Compound; Symmetry; System; Method; Remark; Result; experiment
TaOSe; Pmn21, #31; -; DFT (PBEsol); -; density of states within about 0.2 eV of the Fermi energy 0.566 states/eV per atom; -
SrSiAs; R3, #146; -; r2SCAN meta-GGA; doubtful: it includes the strain energy of another functional's geometry; formation energy from the elements -0.5 eV atom⁻¹; -
InGa3Al2N6; R3, #146; (0001) in-plane biaxial strain of +3%, no out-of-plane cell relaxation; HSE06@PBE; -; calculated minimum direct band gap 2.711 eV; -
B4SbAs3; P-43m; on the lattice of B4SbP3; DFT (PBE); -; "average distance from each atom to its closest neighbor 2.035 Å; ⟨d⟩ from the As site to its 4 NNs 2.020 Å"; -
PtAl7; Cmmm, #65; -; EAM (force field); -; bulk modulus B 86 GPa; -
NaAlS2; I41/amd, #141; -; DFT-LDA; -; minimum optical phonon frequency ω_min at the Γ point (imaginary modes negative) -172.4 1/cm; -
hafnium nitride (HfN); P63/mmc, #194; -; DFT (PBEsol); -; density of states within about 0.2 eV of the Fermi energy 0.257 states/eV per atom; -
Li2MnV3O8; R3m; -; PET-OMat-S (machine-learned potential); without LO-TO splitting; maximum zone-center phonon frequency (no LO-TO splitting) 629 1/cm; -
SrCN2; R-3m; on the lattice of CaCN2; DFT (PBEsol); -; conduction-band effective mass 0.56 m₀; -
ordered HfS1.5Se0.5; P3m1, #156; P = 4 GPa; optB88-vdW; -; calculated minimum direct band gap 1.251 eV; -
zinc-blende cadmium sulfide; F-43m, #216; P = 2 GPa; DFT (PBEsol); doubtful; static dielectric constant ε_0 9; CdS (P63mc) at ambient pressure: static permittivity = 9.02 (300 K, for shear acoustic mode)
LaLuTa2O8; C2, #5; (100) plane strained biaxially by -1.2%; DFT-LDA; -; calculated minimum direct band gap 3.913 eV; -
alpha-germanium telluride; -; -; DFT (PBEsol); -; m_h* (harmonic average over directions) 0.134 m₀; hole mass = 0.3 m_e (2e+20 carriers per cm³, density-of-states)
ZrCuSiAs-type LaMnAsO; -; P = 4 GPa; DFT (PBEsol); -; V/N 17 Å3/atom; -
AlSbTe3; R3m, #160; -; vdW-DF-C09; doubtful; density of states within about 0.2 eV of the Fermi energy 0.078 states/eV per atom; -
rock-salt SnTe; Fm-3m; -; DFT-LDA; -; V/N 30 Å3/atom; volume = 31.55 Å³/atom (diffraction)